DFT results

[optB88-vdW] IrNiKCl6 (#149), K_i (q = 0), 27-atom cell: calculated widest band gap in the vicinity of the Fermi level = 1.244 eV, calculated E_LUMO − E_HOMO = 0.000 eV
[HSE] post-perovskite MgGeO3 (Cmcm): calculated widest band gap in the vicinity of the Fermi level = 4.746 eV, calculated E_LUMO − E_HOMO = 4.746 eV; vs measured: MgGeO3 (Pbca): optical gap 5.68 eV (polycrystal, 295 K, diffuse reflectance)
[evGW0@r²SCAN] strontium hafnium oxide (#148): calculated widest band gap in the vicinity of the Fermi level = 6.343 eV, calculated E_LUMO − E_HOMO = 6.343 eV; vs measured: SrHfO3 (cubic perovskite, Pm-3m): band gap 6.1 eV
[GGA-PBEsol] Pb7S2Te5 (#2), Na_Pb (next to 6 Te), 1 in 14: calculated widest band gap in the vicinity of the Fermi level = 0.674 eV, calculated E_LUMO − E_HOMO = 0.000 eV